Calculated properties

Calculations on Rh2AgCu3 [P4/mmm] with PBEsol yield a net spin moment of 0.15 Bohr magnetons per atom.

With PBEsol, we obtain for Ta₇Ge [Pm3̄, #200] (lattice fixed to that of V₇Ge) a Poisson's ratio (Voigt–Reuss–Hill average) of 0.352, a v_L (polycrystal) of 6.126 km s⁻¹, a polycrystalline shear wave velocity of 2.927 km s⁻¹ and a Debye characteristic temperature from elastic data of 416.4 K.

With rev-vdW-DF2, we obtain for Hf₂TiS₅Se [P3m1, #156] (lattice fixed to that of Hf₂SnS₅Se) a photon energy at which the absorption coefficient reaches 10 μm⁻¹ of 1.508 eV, a reflectance (589 nm) of 44.03 %, a refractive index at 589 nm of 3.809, an imaginary refractive index (589 nm) of 2.023, a refractive index at 193 nm of 1.929 and an imaginary refractive index (193 nm) of 1.720.

With PBEsol, we obtain for scheelite-type BaWO4 [I41/a] (-2.25% biaxial strain in the (001) plane) a calculated lowest direct band-gap energy E_dir of 4.784 eV.

Calculations on ZnInPS [R3m, #160] with MACE-MPA-0+D3(BJ) (machine-learned potential) yield a softest optical mode frequency at q = 0 (negative if unstable) of 62.20 1/cm.

With vdW-DF2, we obtain for MoCo₃ [P4/mmm, #123] a volume of 12.8 A^3/atom. Measurements on MoCo3 (P63/mmc) find a volume of 11.69 Å³/atom (diffraction).

Calculations on BaSr₂Ti₃O₉ [P3̄m1, #164] (under biaxial strain of +2.4% in the (0001) plane, other dimensions fixed) with PBEsol yield a hole effective mass m_h* harmonically averaged over directions of 1.216 m₀, a strain-induced change in total energy of 17.42 meV per atom and an average in-plane stress (tensile positive) of 9.524 GPa.

Calculations on BiAs₃Se₆ [P2₁/m, #11] with r2SCAN yield a volume of 26.9 A^3/atom.

With HSE06, we obtain for MnHfF₆ [Fm3̄m, #225] (tetrahedral spin order) a maximum site-projected spin moment of 4.667 Bohr magnetons and an energy relative to the solution from a ferromagnetic initial guess of -1.292 meV per Mn atom.

Calculations on Y₄CoNi₃Sn₂ [Cm, #8] (under biaxial strain of -1.5% in the (010) plane) with EV93 yield a mean density of states in a window of roughly ±0.2 eV centred on E_F of 0.712 states/eV per atom.

Calculations on Li3VO4 [I-43m] with SevenNet-0 (machine-learned potential) yield a v_L (polycrystal) of 6.262 km s⁻¹, a polycrystalline shear wave velocity of 3.518 km s⁻¹ and a Debye characteristic temperature from elastic data of 564.0 K.

With r2SCAN, we obtain for Sr₃Ta₂TiO₉ [P3̄m1, #164] an incompressibility of 188 GPa.

Calculations on CsHgInCl₆ [P312, #149] with PBEsol yield a C33 of 16.35 GPa, a C44 of 6.05 GPa, a Poisson's ratio (Voigt–Reuss–Hill average) of 0.358, a v_L (polycrystal) of 2.494 km s⁻¹, a polycrystalline shear wave velocity of 1.172 km s⁻¹ and a Debye characteristic temperature from elastic data of 121.7 K.

With PBEsol, we obtain for SrLaGa₈ [C2/m, #12] a D_calc of 6.436 g/cc, a mean NN distance of 2.691 Å, an a of 11.22 Å, a cell parameter along the b axis of 4.431 Å, a c-axis length of 8.858 Å and a lattice angle β of the conventional cell of 113.2 °.

Calculations on WNbPt₂ [Cmmm, #65] with r2SCAN yield a polycrystalline shear wave velocity of 2.790 km s⁻¹ and a Debye characteristic temperature from elastic data of 369.9 K.

Calculations on C₂₆H₁₈N₄Ni [Cmc2₁, #36] (under an applied pressure of 4 GPa) with revPBE0 (remark: doubtful: the k-mesh, or the interpolation on it, may be too coarse) yield a calculated bandgap energy of 2.44 eV.

Calculations on La₈As₄Sb₃P [I4/mmm, #139] (+4.5% strain applied along the [001] axis) with SOGGA yield a strain-induced change in total energy of 25.06 meV per atom and a uniaxial stress (+ tensile, − compressive) of 5.539 GPa.

With r2SCAN, we obtain for MnAl₂B₂ [P4/mbm, #127] a D_calc of 4.318 g/cc, a mean NN distance of 2.060 Å, an a of 5.540 Å, a c-axis length of 3.271 Å and an average nearest-neighbor distance at the 4-coordinate Mn site of 2.244 Å.

Calculations on Pb₂H₂Cl₄ [P2₁/c, #14] with LDA (remark: doubtful: it includes the strain energy of another functional's geometry) yield an enthalpy of formation of -0.67 eV/atom.

Calculations on BeCu₂ZrS₄ [I4̄2m, #121] with SevenNet-0 (machine-learned potential) yield a C44 of 20.80 GPa, a Poisson's ratio (Voigt–Reuss–Hill average) of 0.411, a v_L (polycrystal) of 5.004 km s⁻¹, a polycrystalline shear wave velocity of 1.948 km s⁻¹ and a Debye characteristic temperature from elastic data of 248.8 K.

Calculations on LaInSeTe [R3m] with PBEsol yield an incompressibility of 33 GPa.

Calculations on Cs₂UO₄ (caesium uranate) [Cmmm, #65] with r2SCAN yield a calculated bandgap energy of 2.22 eV.

With BLYP+SOC, we obtain for AlB2-type chromium diboride (under biaxial strain of -1% in the (0001) plane) a net spin moment of 0.30 Bohr magnetons per atom.

Calculations on Cu₂CdGeTe₄ [I4̄2m, #121] (+2% strain applied along the [001] axis) with PBEsol yield a volume of 28.0 A^3/atom.